Calculated properties

r2SCAN predicts that Hg3Ga2S6 (mercury gallium sulfide) [#4] has an energy of formation of -0.5 eV/atom.
r2SCAN gives Nd3SiN3 [#11] an energy of formation of -1.4 eV/atom.
r²SCAN+rVV10 predicts that TlCo3S5 (thallium cobalt sulfide) [#11] has a density of 6.04 g/cm³, an energy above competing phases of 20 meV/atom and a cohesive energy of 4.14 eV/atom.
r2SCAN predicts that Cd4ZnO5 (cadmium zinc oxide) [#160] has a net moment of 0.0 μB/atom.
r2SCAN predicts that Nb3Ge2 (niobium germanide) [#127] has a density of 8.41 g/cm³, an energy above competing phases of 42 meV/atom, a cohesive energy of 5.89 eV/atom and a states at Fermi level of 0.61 per eV per atom.
r²SCAN+rVV10 predicts that K3Na3Bi7Te14 (potassium sodium bismuth telluride) [#6] has a calculated least direct gap of 0.69 eV.
r2SCAN gives the (110) surface of Hf2ON2 [Ibca] a surface energy of 1.8 J/m2.
HSE06 predicts that Ba3BiAs3 (barium bismuth arsenide) [#198] has a calculated least direct gap of 1.58 eV.
r²SCAN+rVV10 predicts that FrBO2 [Pnma] has a density of 5.86 g/cm³ and an energy above competing phases of 37 meV/atom.
r2SCAN gives intermetallic IrCu2Zn [#123] a volume of 13 Å³/atom.
r2SCAN gives the (010) surface of Ta2Si3As [Cmcm] an adsorption energy of H by r2SCAN of -0.04 eV, an adsorption energy of S by r2SCAN of 0.21 eV and an adsorption energy of H less that of S by r2SCAN of -0.25 eV.
r2SCAN gives O_i in Ti2Si (titanium silicide) [#194] a binding energy of one added O atom of 2.88 eV, a volume that one added O atom takes up of 8.6 Å³ and a change of the cell's net moment with one O atom added of 0.00 μB.
r2SCAN gives AcWN3 [R3c] an energy of formation of -1.2 eV/atom.
r²SCAN+D4 gives a GeSb2Se4(10-17) slab [#160] (remark: may be polar) a surface energy of 0.4 J/m2.
HSE06 predicts that Li2MgHf2N4 (lithium magnesium hafnium nitride) [#156] has a calculated least direct gap of 2.39 eV and a calculated band gap with spin-orbit coupling of 1.34 eV.
B3LYP gives Cu16PtSi7O24 [Pm] a volume of 14 Å³/atom.
HSE06 gives Bi8In3IrTa3AsO28 [#1] an energy of formation of -1.6 eV/atom.
an estimate of Ce³⁺'s light (r²SCAN+U ΔSCF and a learned potential's force constants, scaled to measurement) gives LaC6N9 [Cmcm] an estimated energy of Ce³⁺'s 5d-4f emission of 3.19 eV.
HSE06 gives Na8Al6HSi6O26F [#1] a calculated least direct gap of 4.96 eV.
r2SCAN gives SrAl2ThO6 (strontium aluminum thorium oxide) [#125] a calculated least direct gap of 4.85 eV.
r2SCAN predicts that a Hf2ZrTi2Os5Ir5Al5(201) slab [#5] has a surface energy of 2.7 J/m2.
HSE06 gives Ba6PdGe14Si9O54 [#143] a calculated band gap of 4.2 eV.
r2SCAN gives Rh4As3Se5 [#146] an energy of formation of -0.6 eV/atom.
r2SCAN predicts that CsCo3O6 [P63/mcm] has a largest atomic moment of 0.79 μB, a magnetisation of 0.00 T and a lead of parallel spins over the best other order of -29 meV per magnetic atom.
r2SCAN gives NaSc2S3 [P63/mmc] a net moment of 0.0 μB/atom.
r2SCAN gives BaMg2GaAlN4 [#10] an energy of formation of -1.0 eV/atom.
r2SCAN predicts that Sr7AgPd8F48 (strontium silver palladium fluoride) [#2] (remark: the magnetic order is undecided) has a net moment of 0.0 μB/atom.
r2SCAN predicts that intermetallic FeCo4 [#87] has a volume of 11 Å³/atom.
RPBE gives an intermetallic Sc3Ru4Bi(110) slab [#229] an adsorption energy of N by RPBE of -1.56 eV.
optB86b-vdW gives Lu2YO3(OH)Se [R-3m] a density of 7.59 g/cm³ and an energy above competing phases of 22 meV/atom.
r2SCAN gives Sr2TeF2 [#139] a density of 4.96 g/cm³, an energy above competing phases of 16 meV/atom and a cohesive energy of 4.87 eV/atom.
HSE06 gives Mg2HfTiO6 [R3] a calculated band gap of 5.5 eV.